First-principles data

PBEsol gives ordered Cd0.2Zn0.8S0.2Se0.8 [Imm2, orthorhombic] (shear strain of +1.2% between the [001] and [100] directions) a hole eff. mass (directional harmonic avg.) of 0.236 m₀, an energy relative to the unstrained structure of 0.365 meV atom⁻¹ and a shear component of the stress tensor of 0.432 GPa.
AM05 predicts that Cu2OS [P-6m2, hexagonal] (at 10 GPa) has a mean atomic volume of 10.9 Å3/atom.
LDA predicts that NiRu [P4/mmm, tetragonal] has a volumetric mass density of 11.37 g/cm³, a mean NN distance of 2.545 Å, a unit-cell edge length a of 2.545 Å, a unit-cell parameter c of 3.601 Å and an average distance from the Ru site to its 12 nearest neighbors of 2.546 Å.
r2SCAN predicts that a sheet of Hf2S2Se4Zr (+2.25% in-plane uniaxial strain perpendicular to the shortest lattice vector, other dimensions fixed) has a mean NN distance of 2.611 Å, a height difference Δz between the highest and lowest atoms of 3.117 Å, a minimum distance from S to its nearest neighbors of 2.543 Å and a maximum distance from S to its first-shell neighbors of 2.585 Å.
PBEsol predicts that FH2La [P6/mmm, hexagonal] has a unit-cell edge length a of 4.143 Å, a unit-cell parameter c of 4.614 Å, a volumetric mass density of 3.871 g/cm³, a mean NN distance of 2.350 Å, a minimum distance from F to its nearest neighbors of 2.307 Å and a maximum distance from F to its first-shell neighbors of 2.307 Å.
PBE predicts that GeSiVZr [Pmm2, orthorhombic] (+2.4% equibiaxial strain in (001)) has a DOS near E_F (about ±0.2 eV) of 0.891 states/eV per atom, an energy relative to the unstrained structure of 11.96 meV atom⁻¹ and an average of the two in-plane principal stresses (tension taken as positive) of 4.647 GPa.
HSE06@PBE gives W4S3Se4Te [P3m1] (at 2 GPa) a calculated band gap of 0.97 eV.
PBEsol predicts that CoMnO6Sr2 [P4/mmm, tetragonal] has a magnetization M of 0.52 μB per atom.
LDA gives BCoNi [Fmmm, orthorhombic] (-3.6% equibiaxial strain in (100)) a magnetization M of 0.10 μB per atom.
Experiment gives NbTe2 (C2/m) a volume of 26.20 Å³/atom (diffraction). PBE+D3(BJ) predicts that NbTe2 (niobium ditelluride) [Pa-3, cubic] has a mean atomic volume of 26.2 Å3/atom.
HSEsol gives AuInSb2 [P3m1, trigonal] a calculated band gap of 0.00 eV.
PBEsol predicts that AgW4 [I4/mmm, tetragonal] has a DOS near E_F (about ±0.2 eV) of 0.919 states/eV per atom.
vdW-DF-cx gives ordered W0.25Mo0.75S2 [Cm, monoclinic] (uniaxial strain ∥ [010]: +1%) an energy relative to the unstrained structure of 1.163 meV atom⁻¹ and a σ_uniaxial (tensile > 0) of 2.096 GPa.
PBEsol predicts that wurtzite indium(III) arsenide [P6_3mc, hexagonal] has an elastic constant C44 of 20.85 GPa.
rev-vdW-DF2 predicts that SiBr3 [C2/m] (+2.25% shear strain between [100] and [010]) has an energy relative to the unstrained structure of 0.360 meV atom⁻¹ and a shear component of the stress tensor of 0.156 GPa.
MACE-MPA-0 (machine-learned potential) gives ordered Ga0.5Al0.5As0.5Sb0.5 [R3m, rhombohedral] (+0.8% equibiaxial strain in (0001)) a mean atomic volume of 26.7 Å3/atom.
PET-OMat-S (machine-learned potential) predicts that T2-Ta5B2Si [I4/mcm] has an elastic constant C44 of 192.2 GPa, a Poisson's ratio from the Hill-averaged bulk and shear moduli of 0.212, a longitudinal wave velocity of the polycrystalline aggregate of 5.828 km/s, an isotropic aggregate V_S of 3.522 km/s and a θ_D from elastic constants of 479.6 K.
CHGNet 0.3.0 (machine-learned potential) gives W2NbCrN4 [P3m1] (+2% biaxial strain in the (0001) plane, other dimensions held) an energy relative to the unstrained structure of 13.75 meV atom⁻¹ and an average of the two in-plane principal stresses (tension taken as positive) of 9.844 GPa.
Measurements on GaN (P63mc) find a transverse speed of sound of 4.44 km/s (from the single-crystal elastic constants) and a Debye temperature of 600 K (298 K). PBE gives GaN (gallium(III) nitride) [P6_3/mmc, hexagonal] an isotropic aggregate V_S of 3.678 km/s and a θ_D from elastic constants of 536.0 K.
RPBE predicts that a sheet of As2Se3 has a calculated band gap of 0.72 eV.
LDA predicts that S5SeSn3 [P3m1, trigonal] has a min. optical phonon freq. at Γ (imag. as negative) of 26.33 cm⁻¹.
LDA gives CuAu-ordered GaSb0.5As0.5 [P-4m2, tetragonal] (-1.6% equibiaxial strain in (110)) a mean atomic volume of 24.7 Å3/atom.
PBEsol predicts that GaInSe3 [R32, rhombohedral] (remark: doubtful) has a DOS near E_F (about ±0.2 eV) of 0.029 states/eV per atom.
PBEsol predicts that BaBiCdF [P4/nmm, tetragonal] has an enthalpy of formation of -1.74 eV per atom.
Experimentally, MgS (Fm-3m) has a volume of 17.61 Å³/atom (diffraction). r2SCAN gives wurtzite magnesium sulphide [P6_3mc, hexagonal] a mean atomic volume of 22.6 Å3/atom.
When Cu3Sn (ε) is measured, the formation enthalpy is -30 kJ/mol. LDA predicts that Cu3Sn [P63/mmc] has an enthalpy of formation of 0.01 eV per atom.
rigid-ion Morse (force field) predicts that monoclinic ZrO2 [P21/c] (-1% biaxial strain in the (001) plane) has an energy relative to the unstrained structure of 4.022 meV atom⁻¹ and an average of the two in-plane principal stresses (tension taken as positive) of -5.422 GPa.
PBEsol gives CrHf3Mo2N6 [P3m1, trigonal] (uniaxial strain ∥ [11-20]: -2%) (remark: not the ground state) a DOS near E_F (about ±0.4 eV) of 0.420 states/eV per atom, a spin polarization ratio near the Fermi energy of 6.33 %, a largest atomic spin magnetic moment of 1.510 μ_B, an energy relative to the unstrained structure of 5.025 meV atom⁻¹ and a σ_uniaxial (tensile > 0) of -7.233 GPa.
PBEsol gives FeNiRu2 [C2/m, monoclinic] (+1.2% equibiaxial strain in (001)) a mean atomic volume of 12.3 Å3/atom.
r2SCAN predicts that AgAsCa [P6_3/mmc, hexagonal] (uniaxial strain ∥ [11-20]: +3%) has a unit-cell parameter c of 7.760 Å, a volumetric mass density of 5.441 g/cm³, a mean NN distance of 2.777 Å, a minimum distance from As to its nearest neighbors of 2.585 Å, a maximum distance from As to its first-shell neighbors of 2.606 Å and an avg. transverse strain ε_T of -0.829 %.
MACE-MPA-0 (machine-learned potential) gives C4Hf4OZr [R3m, rhombohedral] an arithmetic mean of the Voigt and Reuss shear moduli of 159.1 GPa, a Young's modulus E in the Hill approximation of 395.4 GPa, an elastic constant C11 of 495.1 GPa, an elastic constant C12 of 153.0 GPa, an elastic constant C13 of 143.0 GPa and an elastic constant C33 of 439.1 GPa.
Measurements on Bi2Te3 (R-3m) find a smallest direct gap of 0.18 eV. PBE gives Bi2Te3 (bismuth(III) telluride) [R-3m, rhombohedral] a calculated minimum direct band gap of 0.264 eV.